Simulation summary

SrSi7P10 (P1) | hybrid DFT (HSE06) | calculated smallest direct gap 1.48 eV | calculated band gap with SOC 1.36 eV
FeZn6 intermetallic (Fm-3m) | DFT (r2SCAN) | theoretical density 7.33 g/cm³ | ΔE vs. competing phases 31 meV atom⁻¹ | cohesion energy 1.91 eV/atom | D(E_F) 0.24 per eV per atom
platinum vanadium oxide (PtVO4) (Cmmm) | r²SCAN+U+rVV10 | net magnetic moment μ 0.00 μB per atom
MnFe4Ga intermetallic (P-1) | DFT (r2SCAN) | B_0 135 GPa
Be2Ge2As3P (C2) | AFQMC on cohesion (with the RPA's size correction) | AFQMC atomization energy per atom 3.702 eV/atom | fraction of the cohesive energy due to electron correlation 45 %
murdochite-type Ni6MnO8, start: r²SCAN | G0W0@r²SCAN | r2SCAN+G0W0 band gap 2.83 eV | G0W0/r2SCAN lowest spin-allowed direct bandgap 2.90 eV | spin splitting of the conduction band edge (r2SCAN+G0W0) 0.43 eV | valence band edge spin splitting (G0W0 on r2SCAN) 0.04 eV
MgCu6Al6 intermetallic (Immm) | DFT (r2SCAN) | volume expansion upon Li insertion 29.9 % | V_avg for Li intercalation 0.04 V | average binding energy per Li atom in the voids 0.04 eV | number of Li atoms inserted per formula unit 4 | energy of the Li-filled structure relative to competing phases 71 meV atom⁻¹
Mg2TeO5 (Cmcm) | hybrid DFT (HSE06) | calculated smallest direct gap 4.17 eV
chalcopyrite MgSiAs2 | hybrid DFT (HSE06) | calculated electronic band gap 1.78 eV [measured: band gap = 1.83 eV]
Mg2NbN3 (C2/m) | derived from r²SCAN and from AFQMC on cohesion (with the RPA's size correction) | cohesive energy density from auxiliary-field quantum Monte Carlo 0.512 eV/Å³
barium manganese fluoride (Ba2MnF6) (P-3m1) | the RPA on the spins' coupling (on r²SCAN+U's orbitals) (remark: too small to rank the orders) | RPA energy gain of ferromagnetic over antiparallel alignment 0.0 meV per magnetic atom
GeSi2S6 (C2/c) | DFT (r2SCAN) | modulus of rigidity 20 GPa | Young's modulus of elasticity 49 GPa
nickel platinum fluoride (NiPtF6) (R-3) | r²SCAN+U | modulus of rigidity 31 GPa | Young's modulus of elasticity 78 GPa
Hf4CN3 (R-3m) | DFT (r2SCAN) | calculated electronic band gap 0.00 eV
MnFe7 intermetallic (I4/mmm) | DFT (r2SCAN) | theoretical density 7.59 g/cm³ | ΔE vs. competing phases 59 meV atom⁻¹ | cohesion energy 4.43 eV/atom | D(E_F) 0.66 per eV per atom
calcium cobalt gallium germanide (Ca2CoGa4Ge2) (I4/mmm) | DFT (r2SCAN) | E_f -0.45 eV/atom